{"compound": "PtCu4", "space_group": "Immm", "method": "r²SCAN", "density of electronic states g(E) within roughly 0.2 eV on either side of the Fermi level [states/eV per atom]": 0.341}
{"compound": "InGaO3", "space_group": "R32", "method": "PBE", "volume [Å3/atom]": 11.6, "lab value": "InGaO3 (P63/mmc): volume = 11.42 Å³/atom (diffraction)"}